Computed values

[r²SCAN+D4] ordered CuCl0.5I0.5 (P4mm, #99): V/N = 22.4 Å3/atom
[DFT-PBE] SiGe7 (Amm2): formation energy per atom = 0.02 eV per atom
[DFT-PBEsol] YSc2In2N5 (R3m, #160), ε_biax = -1% in the (0001) plane: out-of-plane strain normal to (0001) = 0.573 %
[PBE+D3(BJ)] ordered WS1.75Te0.25 (Cm, #8): unit-cell edge length a = 11.05 Å, cell parameter along the b axis = 6.383 Å, lattice parameter c = 6.534 Å, D_calc = 8.152 g/cm3, average nearest-neighbor distance = 2.433 Å, conventional unit cell angle β = 106.1 °
[WC] YCrO3 (Pnma) (remark: not the ground state): net magnetic moment μ = 0.60 μB per atom
[PET-MAD-S 1.6 (machine-learned potential)] ordered Zn2Sb0.5As0.5 (P4mm, #99): formation energy per atom = 0.11 eV per atom
[Stillinger-Weber (force field)] ordered Hg0.375Zn0.625Se (Pm, #6): V/N = 24.6 Å3/atom
[DFT (LDA)] rock-salt SnSe (Fm-3m), +1.6% biaxial strain in the (001) plane: V/N = 26.2 Å3/atom [experiment: unstrained SnSe (Fm-3m): volume = 27.27 Å³/atom (diffraction)]
[DFT-PBEsol] Sc2GeSiO7 (Cm, #8): unit-cell edge length a = 6.478 Å, cell parameter along the b axis = 8.611 Å, lattice parameter c = 4.823 Å, D_calc = 3.824 g/cm3, average nearest-neighbor distance = 1.753 Å
[DFT-PBE] ordered Hg0.75Cd0.25S0.5Te0.5 (P4/mmm, #123), P = 3 GPa: relative volume variation = -5.026 %
[SCAN] LuBa2Cu3O6 (P4/mmm, #123), under uniaxial strain of +0.8% in the [001] direction: calculated band gap = 0.00 eV
[DFT-PBEsol] Sr2HfRuO6 (I4/m, #87): D_calc = 7.216 g/cm3, average nearest-neighbor distance = 2.108 Å, unit-cell edge length a = 5.613 Å, lattice parameter c = 8.047 Å, average distance from the Hf site to its 6 nearest neighbors = 2.048 Å
[PBE+D3] gamma-Si3N4: me* = 0.38 m0 [experiment: Si3N4 (amorphous): electron mass = 0.5 m_e (film, approximate value)]
[DFT-r2SCAN] PbSrHf2O6 (P4mm) (remark: doubtful): directionally averaged hole effective mass (harmonic mean) = 1.664 m0
[DFT-PBE] BiIn2GaO6 (R3, #146): D_calc = 7.540 g/cm3, average nearest-neighbor distance = 2.098 Å, unit-cell edge length a = 5.563 Å, lattice parameter c = 14.90 Å, average distance from the Bi site to its 6 nearest neighbors = 2.413 Å
[DFT-PBE] YTiS3 (Pm-3m, #221) (remark: doubtful: it includes the strain energy of another functional's geometry): formation energy per atom = -1.27 eV per atom
[DFT (LDA)] ScPS2Te2 (C2, #5): calculated band gap = 0.27 eV
[DFT-PBE] Tl2PbZnBr6 (P4/mmm, #123), P = 1.5 GPa: V/N = 34.3 Å3/atom
[DFT (LDA)] Sn5MgO6 (P4mm), +2.25% biaxial strain in the (001) plane: me* = 0.31 m0
[optB88-vdW] SnHfS4, sheet: electron affinity = 6.34 eV
[DFT-PBE] NbCr2RuCN (Pm, #6), ε_biax = -1% in the (001) plane: unit-cell edge length a = 6.056 Å, cell parameter along the b axis = 3.052 Å, lattice parameter c = 7.159 Å, D_calc = 8.133 g/cm3, average nearest-neighbor distance = 1.977 Å, minimum first-shell coordination distance d_min of Cr = 1.829 Å
[PET-OMat-S (machine-learned potential)] IrCo4Ni2 (Cm): formation energy per atom = 0.03 eV per atom
[DFT-PBE] MgZn2O3 (P3m1), at 4 GPa: V/N = 11.9 Å3/atom
[DFT-PBE] Pt3NiGe2Si2 (Pm, #6): formation energy per atom = -0.49 eV per atom